Compound & Symmetry & System & Method & Remark & Magnetic moment per atom [Bohr magnetons per atom] & expt. \\
\hline
W3VS5Se3 & P3m1 & +2% biaxial strain in the (0001) plane & DFT-PBEsol & - & 0.06 & - \\
FePd₃ & C2/m, monoclinic & - & DFT (LDA) & - & 1.01 & FePd3 (Pm-3m): saturation moment per atom 1.1 μB (magnetic induction) \\
Pb2SnRuO6 & P4/mmm & at 12 GPa & DFT (r2SCAN) & - & 0.20 & - \\
BrMnN & P6̄m2, hexagonal & - & DFT (LDA) & not the ground state & 1.26 & - \\
Mn₂O₇Re₂ & I4₁/amd, tetragonal & - & DFT (r2SCAN) & - & 0.00 & - \\
F₂FeO₂Sb & C2/c, monoclinic & - & WC & - & 0.00 & - \\
NbReTe₄ & P3m1, trigonal & - & rev-vdW-DF2 & - & 0.14 & - \\
F₆VZr & Fm3̄m, cubic & - & DFT-PBE & - & 0.38 & - \\
GdSc & Pm3̄m, cubic & in the AgGd lattice & DFT-PBEsol & - & 3.62 & - \\
SrLaFeTiO6 & F-43m & -0.75% uniaxial strain along [111] & LAK & - & 0.24 & - \\
LiNiTiO4 & C2/c & - & DFT (r2SCAN) & - & 0.14 & - \\
HgMn₅O₈ & F4̄3m, cubic & - & DFT (r2SCAN) & - & 1.50 & - \\